Simulation summary

VW2NbS8 (Pmm2) was studied in LDA (remark: doubtful: it includes the strain energy of another functional's geometry), where its ΔEf equals -1.09 eV atom⁻¹.
Within WC, AuBSe2 (P3m1) (-3% biaxial strain in the (0001) plane) (remark: doubtful) is found to have a mean Fermi speed of 9.998 10⁵ m/s.
Within SevenNet-l3i5 (machine-learned potential), ordered Hf0.25Ti0.75S2 (Cm) is found to have an average volume per atom of 20.7 Å³/atom.
Within r2SCAN, KNa2NiF5 (P4/mbm) is found to have a calculated band gap on the k-point mesh, which may exceed the true gap (0 if below 0.1 eV) of 1.02 eV.
Pb3ZrTi2O9 (Cmm2) (at 2.5 GPa) was studied in PBE (remark: doubtful), where its cell length b equals 16.82 Å, its c lattice constant equals 4.318 Å, its minimum first-shell distance around Zr equals 1.982 Å and its volume change equals -5.172 %.
Ba2ZrSnO6 (P4/mmm) was studied in PBE, where its conduction-band effective mass equals 0.39 m₀.
HgMnTe2 (R3m) (on the lattice of CdMnTe2) was studied in PBE (remark: doubtful: the smearing may have much effect on the result), where its total magnetic moment per atom equals 1.25 μB/atom.
Within LDA+U, CoZnO2 (P3m1) (remark: not the ground state) is found to have a largest local magnetic moment (spin contribution) of 2.726 Bohr magnetons.
Within GFN1-xTB (tight binding), osbornite (TiN) (-0.5% uniaxial strain along [001]) is found to have an average volume per atom of 9.2 Å³/atom. In experiments on unstrained TiN (Fm-3m), the volume is 9.51 Å³/atom (diffraction).
α-AlH3 (at 3 GPa) was studied in PBE, where its average volume per atom equals 7.8 Å³/atom. Experiment gives AlH3 (Pnnm) at ambient pressure a volume of 9.52 Å³/atom (293 K, diffraction).
Within r2SCAN, ordered In0.5Ga0.25Al0.25Sb (Cm) is found to have an average volume per atom of 32.1 Å³/atom.
CaZn2NSb (Pmmm) was studied in PBE, where its density of states N(E) averaged over approximately EF ± 0.2 eV equals 0.281 states/eV per atom.
Within LDA, SnSi5C2Ge4 (Cm) (+2.4% uniaxial strain along [100], other dimensions held) is found to have a density of states N(E) averaged over approximately EF ± 0.4 eV of 0.065 states/eV per atom, a strain energy Es of 5.733 meV per atom and an applied uniaxial stress (σ > 0 for tension) of 4.286 GPa.
rutile SnO2 (-1% biaxial strain in the (001) plane) was studied in PBE+D3(BJ), where its calculated bandgap equals 1.04 eV. When unstrained SnO2 (P42/mnm) is measured, the band gap is 3.6 eV (bulk).
Within PET-MAD-S 1.6 (machine-learned potential), pyrite-type CdS2 is found to have a bulk modulus B of 62 GPa.
Within PBEsol, ordered Mg0.5Zn0.5SiO3 (R3) (+1.5% biaxial strain in the (10-10) plane, other dimensions held) is found to have a strain energy Es of 5.127 meV per atom and a half-trace of the in-plane stress tensor (compression negative) of 6.387 GPa.
Within PBE, VTaSe4 (P-6m2) (-3% biaxial strain in the (0001) plane, other dimensions held) is found to have a density of states N(E) averaged over approximately EF ± 0.2 eV of 0.607 states/eV per atom, a near-EF spin polarization of -10.73 % and a largest local magnetic moment (spin contribution) of 1.148 Bohr magnetons.
lonsdaleite (C) (P63/mmc) was studied in r2SCAN, where its C33 equals 1352 GPa, its C44 equals 488.2 GPa, its Poisson's ratio (Hill) equals 0.064, its empirically estimated Vickers hardness equals 83.92 GPa, its longitudinal wave velocity of the polycrystalline aggregate equals 18.39 km/s and its transverse elastic wave velocity in the polycrystal equals 12.55 km/s. In the lab, C (diamond, Fd-3m) shows a Poisson's ratio of 0.07 (CVD), a Knoop hardness of 7000 kgf/mm² (natural), a longitudinal speed of sound of 18000 m/s and a transverse speed of sound of 12300 m/s, or 12.3 km/s.
AlBP2 (R3m) was studied in LDA, where its C33 equals 291.0 GPa, its C44 equals 65.48 GPa, its Poisson's ratio (Hill) equals 0.220, its empirically estimated Vickers hardness equals 11.52 GPa, its longitudinal wave velocity of the polycrystalline aggregate equals 8.912 km/s and its transverse elastic wave velocity in the polycrystal equals 5.341 km/s.
Within MACE-MPA-0 (machine-learned potential), AgCuNiSn (F-43m) is found to have a C11 of 96.47 GPa, a C12 of 111.2 GPa and a C44 of 35.59 GPa.
Sr2ZrSnO6 (P4/mmm) was studied in PBE, where its conduction-band effective mass equals 0.31 m₀.
ordered TiSn0.5Si0.5O4 (Pmmm) was studied in r2SCAN+rVV10 (remark: doubtful: it includes the strain energy of another functional's geometry), where its ΔEf equals -2.82 eV atom⁻¹.
SrCaTi2O6 (Cmcm) (+2% biaxial strain in the (001) plane) was studied in rigid-ion Morse (force field), where its average volume per atom equals 11.9 Å³/atom.
Within vdW-DF, CdGe2Br6 (P-3m1) is found to have a ΔEf of -1.14 eV atom⁻¹.